| Crystal | Space group | System | Functional | Remark | Result | measured |
|---|---|---|---|---|---|---|
| trigonal Cd6S2SeTe3 | #156 | - | r²SCAN | - | volume per atom 30.8 Å^3/atom | - |
| cubic CrAl | #227 | (110) biaxial strain, ε∥ = +3%, ε⊥ = 0 | HISS | - | computed direct gap Eg,dir 1.901 eV; maximum local spin moment 3.471 μB | - |
| Co2WGe2 | I4/mmm | - | HSE06 | - | computed electronic band gap 0.00 eV | - |
| Ni3CoInBi | P-6m2 | - | PBEsol | - | lowest ω_opt(Γ) (< 0 if imaginary) 42.45 cm-1 | - |
| HfPd9Ga2 | P4/mmm | - | LDA | - | volume per atom 14.4 Å^3/atom | - |
| EuNiPb3 | I4mm | - | PET-OMat-S (machine-learned potential) | - | C44 2.28 GPa; Hill-averaged Poisson ratio 0.420 | - |
| monoclinic Ag5Se2Cl | #12 | - | HSE06 | - | computed electronic band gap 1.79 eV | - |
| rhombohedral Mg4ZnSe5 | #166 | - | HSE06 | - | computed direct gap Eg,dir 2.340 eV; median photon energy hν for optical transitions 6.404 eV | - |
| orthorhombic Mg2CdY3Cu3 | #38 | -0.75% equibiaxial strain in (001) | MS-PBEl | - | density of states within about 0.2 eV of the Fermi energy 0.769 states/eV per atom | - |
| rhombohedral lutetium(III) sulfide | #166 | - | LDA | - | median photon energy hν for optical transitions 5.210 eV | - |
| hexagonal LaCeCu2Ge2 | #187 | - | HSE06 | - | computed electronic band gap 0.00 eV | - |
| tetragonal Ru2Co2Cu | #107 | - | PBEsol | - | computed electronic band gap 0.00 eV | - |
| orthorhombic ZrSc2Ti3Sn3 | #38 | - | PET-MAD-S 1.6 (machine-learned potential) | doubtful: it relaxed to a cell whose proportions differ from the given one's by over 8% | Hill-averaged shear modulus GH 45.83 GPa; Hill Young's modulus EH 117.6 GPa; Hill-averaged Poisson ratio 0.283; polycrystalline longitudinal elastic wave velocity vl 5.080 km s⁻¹; transverse acoustic velocity vT in polycrystalline form 2.796 km s⁻¹; Debye temperature derived from elastic moduli 334.1 K | - |
| orthorhombic SrCaZnP2 | #36 | -3% equibiaxial strain in (001) | HSE06 | - | maximum distance from P to its first-shell neighbors 3.064 Å; strain along the (001) plane normal 3.365 % | - |
| monoclinic Ag2Sn5 | #12 | - | OFR2 | - | density of states within about 0.2 eV of the Fermi energy 0.432 states/eV per atom | - |
| orthorhombic ZrRu3N4 | #65 | - | MACE-MPA-0 (machine-learned potential) | without LO-TO splitting | highest optical phonon frequency at Γ 448 cm-1 | - |
| tetragonal La2CoIn8 | #123 | - | SevenNet-l3i5 (machine-learned potential) | without LO-TO splitting | highest optical phonon frequency at Γ 155 cm-1 | - |
| rhombohedral Ta4C3P | #166 | - | LDA | - | density of states within about 0.2 eV of the Fermi energy 0.394 states/eV per atom | - |
| B2 TiRu | #221 | - | LDA | - | volume per atom 13.8 Å^3/atom | volume = 14.47 Å³/atom (diffraction) |
| MgHCl | P63/mmc | +2.25% biaxial strain in the (11-20) plane | PBEsol | - | hole effective mass (harmonic mean over directions) 0.776 mₑ; ΔE vs. the undeformed cell 2.615 meV per atom; mean in-plane stress (negative in compression) 1.121 GPa | - |
| orthorhombic AuCu5 | #59 | +0.75% uniaxial strain parallel to [001] | r²SCAN | - | density of states within about 0.4 eV of the Fermi energy 0.284 states/eV per atom; ΔE vs. the undeformed cell 0.204 meV per atom; σ_uniaxial (tensile > 0) 0.944 GPa | - |
| monoclinic Pt3Si | - | (001) biaxial strain, ε∥ = +1.5%, ε⊥ = 0 | r²SCAN | - | average nearest-neighbor distance 2.394 Å; shortest Pt–neighbor distance in the first coordination shell 2.352 Å; maximum distance from Pt to its first-shell neighbors 3.181 Å | - |
| tetragonal Rh8Li3ZnGe4 | #139 | - | PBEsol | - | lowest ω_opt(Γ) (< 0 if imaginary) 105.8 cm-1 | - |
| tetragonal WTa6 | #139 | - | PET-OMat-S (machine-learned potential) | without LO-TO splitting | highest optical phonon frequency at Γ 165 cm-1 | - |
| cubic UPdPt4 | #216 | - | PBEsol | - | heat of formation -0.53 eV/atom | - |
| 2H-niobium(IV) selenide | - | +1.5% uniaxial strain parallel to [1-100] | PBEsol+DMFT | - | maximum long-time d-shell magnetic moment in the paramagnetic phase 0.308 μB; instantaneous d-shell moment (maximum over sites) 1.714 μB; quasiparticle mass renormalisation 1.221 | - |
| rhombohedral ScBiS3 | #161 | +2% equibiaxial strain in (0001) | HSE06 | - | computed direct gap Eg,dir 2.625 eV; ΔE vs. the undeformed cell 5.624 meV per atom; mean in-plane stress (negative in compression) 1.971 GPa | - |
| TaCoSi | P4/nmm | - | r²SCAN | - | theoretical density 9.705 g cm⁻³; average nearest-neighbor distance 2.455 Å | - |
| hexagonal SrAgSn | #187 | - | r²SCAN | doubtful | average vF 8.345 10⁵ m/s | - |
| Mo2Co5NiAl4 | I4/mmm | - | rev-vdW-DF2 | - | computed electronic band gap 0.00 eV | - |
| monoclinic Pt2SbN3 | #4 | constrained to the Pt2AsN3 lattice | r²SCAN | - | computed electronic band gap 0.29 eV | - |
| Mo3Pt2Cu3 | R32 | - | vdW-DF2 | doubtful: it includes the strain energy of another functional's geometry | heat of formation 0.20 eV/atom | - |